Computed values

crystal & symmetry & system & method & result & measured \\
\hline
Al2CoLaZn & P4/mmm & - & DFT (LDA) & density of states within about 0.2 eV of the Fermi level 0.312 states/eV per atom & - \\
MgMo2Si2 & P4/mbm & - & DFT-PBEsol & density of states within about 0.2 eV of the Fermi level 0.226 states/eV per atom; shear modulus (Hill average) 114.3 GPa; Young's modulus (Hill average) 283.9 GPa; elastic constant C11 304.0 GPa; elastic constant C12 97.86 GPa; elastic constant C13 126.8 GPa & - \\
HfNi2Si2 & I4/mmm & - & r2SCAN+rVV10 & density of states within about 0.2 eV of the Fermi level 0.488 states/eV per atom & - \\
LiRh2NiC & P4/mmm & - & DFT-PBEsol & density of states within about 0.2 eV of the Fermi level 0.830 states/eV per atom; shear modulus (Hill average) 93.35 GPa; Young's modulus (Hill average) 242.6 GPa; elastic constant C11 444.0 GPa; elastic constant C12 111.7 GPa; elastic constant C13 91.17 GPa & - \\
cubic Al3Zr & - & - & r2SCAN-L & density of states within about 0.2 eV of the Fermi level 0.461 states/eV per atom; mean Fermi velocity 7.077 10⁵ m/s & - \\
In2Ni3Se2 shandite & - & - & optB88-vdW & density of states within about 0.2 eV of the Fermi level 0.559 states/eV per atom & - \\
Pd5Ni & P4/mmm & - & DFT (r2SCAN) & density of states within about 0.2 eV of the Fermi level 1.124 states/eV per atom; spin polarisation near the Fermi level -56.51 %; largest spin moment on one atom 1.099 μB & - \\
Sr2MnO3 & Immm & +1% uniaxial strain along [010], other dimensions held & r2SCAN+rVV10 & density of states within about 0.2 eV of the Fermi level 0.102 states/eV per atom; spin polarisation near the Fermi level 4.35 %; largest spin moment on one atom 3.240 μB & - \\
AlB2-type B2Cr & P6/mmm & - & r2SCAN+SOC & density of states within about 0.2 eV of the Fermi level 0.403 states/eV per atom; largest spin moment on one atom 2.160 μB; largest orbital moment on one atom, in size 0.011 μB & ordered moment = 0.5 μB (for Cr, in a cycloidal order, by neutron scattering, on a very thin sample) \\
CoGe2Hf & P4/nmm & (110) in-plane biaxial strain of +4.5%, no out-of-plane cell relaxation & DFT (r2SCAN) & density of states within about 0.2 eV of the Fermi level 0.474 states/eV per atom; energy relative to the unstrained cell 60.78 meV/atom; mean in-plane stress, positive in tension 12.40 GPa & - \\
AuCo2MnN & P4/mmm & at the lattice parameters of MnCo2CuN & hybrid DFT (HSE06) & density of states within about 0.2 eV of the Fermi level 0.172 states/eV per atom; spin polarisation near the Fermi level -35.08 %; largest spin moment on one atom 3.578 μB & - \\
CuIn3Ni2 & Cmmm & - & DFT (r2SCAN) & density of states within about 0.2 eV of the Fermi level 0.423 states/eV per atom; Drude plasma energy (mean over directions) 5.575 eV; resistivity times mean free path, ρλ (mean over directions) 11.93 10⁻¹⁶ Ω m² & - \\
Ag7Sn & Fm-3m & +1.5% biaxial strain parallel to (111) & DFT (r2SCAN) & density of states within about 0.2 eV of the Fermi level 0.249 states/eV per atom; energy relative to the unstrained cell 4.117 meV/atom; mean in-plane stress, positive in tension 2.362 GPa & - \\
OsSi2 & Fm-3m & - & PBEsol+SOC & density of states within about 0.2 eV of the Fermi level 0.641 states/eV per atom & - \\
Mo3Al2Cu3 & P-4m2 & - & BEEF-vdW & density of states within about 0.2 eV of the Fermi level 0.622 states/eV per atom & - \\
B2GaN4Sc & Cmmm & - & revTPSS & density of states within about 0.2 eV of the Fermi level 0.165 states/eV per atom & - \\